[DFT-HSE06] GaV3O8 in P21/m, no. 11: calculated band gap = 2.47 eV
[an optimally tuned hybrid with spin-orbit coupling] KCuO in I4/mmm, no. 139: calculated band gap = 3.67 eV
[r2SCAN+rVV10] rhombohedral KNbO3: calculated band gap = 2.63 eV
[DFT-HSE06] Ca12Ti11Si(BO3)24 in P-1: calculated band gap = 4.94 eV
[r2SCAN0] Ba7Sr8VO4(O2)14 in P1: calculated band gap = 3.13 eV
[DFT-r2SCAN] TiZnAl2 in P4/mmm, no. 123: calculated band gap = 0.00 eV
[r2SCAN+rVV10] AgIn5Se8 in P-42m, no. 111: calculated band gap = 0.64 eV [experiment: band gap 1.1 eV (polycrystal, UV-vis absorption edge)]
[DD-r2SCANH with spin-orbit coupling] CaZnSi3O8 in P-1, no. 2: calculated band gap = 8.37 eV
[r2SCANh] TiV2O7 in Pa-3: calculated band gap = 3.23 eV
[DFT-r2SCAN] Cu3PSe4 in P-43m: calculated band gap = 0.00 eV [experiment: Cu3PSe4 (Pmn21): band gap 1.35 eV (optical band gap)]
[G0W0 with spin-orbit coupling] ordered Mg0.5Hg0.5O in R-3m, no. 166: calculated band gap = 3.45 eV
[DFT-r2SCAN] Sr3AgSn2 in Pnma: calculated band gap = 0.00 eV
[DFT-r2SCAN] Rb2AsS3 in C2/m: calculated band gap = 2.25 eV
[DFT-HSE06] GaSiSe in R-3m, no. 166: calculated band gap = 1.66 eV
[DD-RSH-CAM with spin-orbit coupling] CdGa4As4Se in R3m, no. 160: calculated band gap = 1.28 eV
[DFT-r2SCAN] ErWC2 in Pnma, no. 62 (remark: 4f levels left out): calculated band gap = 0.00 eV
[DFT-r2SCAN] Zr2TcIn in Fm-3m, no. 225: calculated band gap = 0.00 eV
[DFT-HSE06] TlSbTe2 in R-3m: calculated band gap = 0.32 eV
[DFT-HSE06] In24CrSi23O72 in C2: calculated band gap = 2.49 eV
[DFT-HSE06] TlTaWO6 in Ima2, no. 46: calculated band gap = 4.69 eV
[DFT-HSE06] Ag2GeSe2S in Cmc21, no. 36: calculated band gap = 1.06 eV
[DFT-HSE06] LuWO4 in P2/c, no. 13: calculated band gap = 1.58 eV
[DFT-HSE06] cubic BaF2: calculated band gap = 8.74 eV [experiment: band gap 10.59 eV]
[DFT-HSE06] Rb2LiTbCl6 in Fm-3m (remark: 4f levels left out): calculated band gap = 6.39 eV